DFT results

| Crystal | Symmetry | Case | Method | Result | observed |
|---|---|---|---|---|---|
| tetragonal ZnSnSi4O10 | P4/ncc | - | r²SCAN | electron density of states mass 12 m_e; effective density of conduction states at 300 K 1.1e+21 per cm³; distance to the next conduction band 0.00 eV; hole mass 3.9 m_e; hole density of states mass 3.5 m_e; effective density of valence states at 300 K 1.6e+20 per cm³ | - |
| trigonal EuCoTeO6 | P-31c | 151Eu Mössbauer spectroscopy | r²SCAN | isomer shift against EuF3 (Eu) -0.2 mm/s | - |
| orthorhombic Nb4Fe3Si5 | Amm2 | - | r²SCAN | mean Bader basin volume (Nb) 14.0 Å³; mean Bader basin volume (Fe) 12.0 Å³; mean Bader basin volume (Si) 13.6 Å³ | - |
| trigonal Ba3MgPu2O9 | P-3m1 | - | r²SCAN | electron effective mass 29.00 m_e | - |
| hexagonal Zr2Fe3Ru | P63/mmc | - | r²SCAN | resistivity times mean free path along worst axis 27.0 ×10⁻¹⁶ Ω m²; spin polarisation of current 11 % | - |
| monoclinic Ta2IrSe6 | C2/m | - | r2SCAN+rVV10 | interband ε2 (0.5 eV) 10; interband ε2 (0.75 eV) 2.7; interband ε2 (1 eV) 3.0; interband ε2 (1.25 eV) 4.4; interband ε2 (1.5 eV) 4.6; interband ε2 (2 eV) 5.0 | - |
| rhombohedral SrCa2Cu2Si2 | R-3m | - | r²SCAN | states at the Fermi level 0.32 per eV per atom | - |
| Rb2MnO3 | Cmcm | - | r2SCAN+U | field gradient Vzz (Rb) -4.82 ×10²¹ V/m²; field gradient's asymmetry (Rb) 0.19; quadrupole coupling size (Rb) 15.6 MHz; highest NQR line (Rb) 7.83 MHz; field gradient Vzz (Mn) 5.15 ×10²¹ V/m²; field gradient's asymmetry (Mn) 0.20 | - |
| monoclinic In3CrZr3S8 | P21/m | - | r²SCAN | electrons per atom (filled shells, In 5s) 1.7; band centre from the Fermi level (filled shells, In 5s) -4.45 eV; electrons per atom (filled shells, In 5p) 1.0; electrons per atom (filled shells, Cr 3d) 4.7; band centre from the Fermi level (filled shells, Cr 3d) -3.43 eV; electrons per atom (filled shells, Zr 4d) 2.7 | - |
| hexagonal La3WO6(BO3) | P63 | - | HSE06 | calculated least direct gap 4.87 eV; calculated band gap with spin-orbit coupling 4.83 eV; calculated least direct gap with spin-orbit coupling 4.85 eV | - |
| monoclinic Sc8FeAl2 | C2/m | - | r²SCAN | magnetisation 0.018 T; spin polarisation at Fermi level 13 % | - |
| SrAgBiSe3 | P21/m | - | r2SCAN+rVV10 | formation energy -0.98 eV/atom | - |
| orthorhombic PbCu2(SeO3)2Br2 | Cmcm | - | r2SCAN+U | electrons per atom (filled shells, Pb 6s) 2.0; band centre from the valence band top (filled shells, Pb 6s) -6.27 eV; electrons per atom (filled shells, Pb 6p) 1.0; band centre from the valence band top (filled shells, Pb 6p) -2.41 eV; electrons per atom (filled shells, Cu 3d) 9.2; band centre from the valence band top (filled shells, Cu 3d) -3.85 eV | - |
| tetragonal La2Pd4GaSb3 | P-4m2 | - | r²SCAN | volume 22.0 Å³/atom | - |
| monoclinic C15H13ClN2O | P21 | - | r2SCAN+rVV10 | hole mass (along b) 5.0 m_e; hole mass (at 12° from [101]) 6.2 m_e; hole mass (at 24° from [10−1]) 20 m_e | - |
| monoclinic CoNpF6 | C2/m | - | r2SCAN+U | sizes of spin moments (with spin-orbit coupling, Co) 2.64 μB; sizes of spin moments (with spin-orbit coupling, Np) 2.46 μB | - |
| orthorhombic CoTe2O5 | Pbcn | - | r2SCAN+U | field gradient Vzz (Co) 8.18 ×10²¹ V/m²; field gradient's asymmetry (Co) 0.84; quadrupole coupling size (Co) 83.1 MHz; highest NQR line (Co) 16.5 MHz; field gradient Vzz (Te) -48.5 ×10²¹ V/m²; field gradient's asymmetry (Te) 0.51 | - |
| rhombohedral Ti3Co4Cu | R-3m | - | r²SCAN | magnetic moment 0.00 μB/atom | - |
| 6H-PbI2 | P3m1 | - | r2SCAN+rVV10 | volume 42.4 Å³/atom | volume 41.84 Å³/atom (diffraction) |
| tetragonal Zr5PdZn4 | P4/mmm | - | r²SCAN | bulk modulus 119 GPa | - |
| tetragonal Ta5Nb4Mo | P4/mmm | - | r²SCAN | formation energy -0.03 eV/atom | - |
| triclinic Li2Mo3S4 | P1 | - | r2SCAN shifted to the HSE06 gap | calculated onset above band gap 0.13 eV; onset of direct absorption at 10 per μm 2.40 eV; direct absorption at 589 nm 0.00 per μm; efficiency of an ideal solar cell 0.5 μm thick by direct absorption 15.4 % | - |
| cubic ScMnCu4 | F-43m | - | r²SCAN | field gradient Vzz (Sc) 0.00 ×10²¹ V/m²; field gradient Vzz (Mn) 0.00 ×10²¹ V/m²; field gradient Vzz (Cu) -3.55 ×10²¹ V/m²; field gradient's asymmetry (Cu) 0.00; quadrupole coupling size (Cu) 18.9 MHz; highest NQR line (Cu) 9.43 MHz | - |
| Mn3Ti5O16 | Cm | - | r2SCAN+U shifted to the HSE06 gap | refractive index at 589 nm (at 6° from c) 2.37; refractive index at 589 nm (nearly perpendicular to the bc plane) 2.52; refractive index at 589 nm (along b) 2.53 | - |